As measured, MgSiN2 (Pna21) has a smallest direct gap of 6.35 eV (film, optical transmittance). trigonal MgSiN2 in No. 156 was studied in HSE06, where its calculated lowest direct bandgap equals 2.755 eV.
cubic ordered Sn0.75Si0.25C in No. 215 was studied in HSE06, where its calculated lowest direct bandgap equals 2.424 eV.
Within PBE0, rhombohedral ordered KTa0.5Nb0.5O3 in No. 160 is found to have a calculated lowest direct bandgap of 4.322 eV.
TiSnS3Se in P3m1 (-1.5% biaxial strain in the (0001) plane) was studied in PBEsol0 (remark: doubtful: the step to a band edge, which was taken from another method's bands, may not hold here), where its calculated lowest direct bandgap equals 1.368 eV.